Computed values

Sr2AsBr (R-3m), +2.4% biaxial strain in the (0001) plane by PBEsol → mean atomic volume 32.7 Å³/atom
silicon carbide (Imm2) by r2SCAN → mean atomic volume 11.3 Å³/atom [experiment: SiC (R3m): volume = 10.35 Å³/atom (diffraction)]
ZnLaSn (P4/nmm) by MACE-MPA-0 (machine-learned potential) → C44 13.49 GPa, Voigt-Reuss-Hill Poisson ratio ν_VRH 0.329, polycrystalline longitudinal sound velocity 3.488 km/s, S-wave velocity of the polycrystalline material 1.763 km/s, Debye temperature (elastic) 197.8 K
WPt5 (P-62m), at 1.5 GPa by r2SCAN → (V − V0)/V0 -0.507 %
BaSrMgWO6 (F-43m), at a pressure of 5 GPa by PBEsol (remark: without LO-TO splitting) → highest Γ-point phonon frequency 861 cm⁻¹
VNb2Rh3 (P4/mmm), on the lattice of TaNb2Rh3 by PBEsol → density of states within about 0.2 eV of the Fermi energy 0.983 states/eV per atom
vanadium phosphide (I41md) by r2SCAN → theoretical density 5.163 g/cm³, mean distance to the closest neighbouring atom 2.375 Å, a-axis lattice constant 3.156 Å, lattice constant c 10.58 Å, average P-site bond length (6 nearest neighbors) 2.388 Å [experiment: VP (hexagonal, P63/mmc): density = 4.7 g/cm³]
Zn6SeTe5 (R3) by PBEsol → conduction-band effective mass 0.10 m_e
Ca4TeSF4 (C2/m) by HISS → calculated bandgap 3.44 eV
ordered Sn0.1Si0.7Ge0.2 (Cm) by HSE12 (remark: doubtful) → conduction-band effective mass 0.25 m_e
potassium hydrosulfide (P21/m), -2.4% (001) biaxial strain by r2SCAN → a-axis lattice constant 4.250 Å, lattice parameter b 4.809 Å, lattice constant c 6.636 Å, theoretical density 1.797 g/cm³, mean distance to the closest neighbouring atom 1.853 Å, distance from hydrogen to the closest atom in its first coordination shell 1.345 Å [experiment: KHS (P21/m): a = 4.306, b = 4.91, c = 6.538 Å (4 K, neutron powder diffraction, on the paper's own axes); unstrained KHS (B22, R-3m): density = 1.71 g/cm³]
HfPd2Ni (I4/mmm) by HSE06 → calculated bandgap 0.00 eV
PbSnSSe (P2/m), +0.8% biaxial strain in the (010) plane by MACE-MPA-0 (machine-learned potential) → frequency of the lowest Γ-point optical mode (negative values denote imaginary frequencies) -82.47 cm⁻¹
BaCa3Ag4Sn4 (C2) by rev-vdW-DF2 → calculated bandgap 0.00 eV
Ag5Cu3 (P4/mmm), +0.75% axial strain in the [110] direction by LDA → density of states within about 0.2 eV of the Fermi energy 0.278 states/eV per atom
PbGe2Te3 (Cm), +2% (001) biaxial strain by LDA → strain energy Es 4.384 meV/atom, average in-plane stress (tensile positive) 1.250 GPa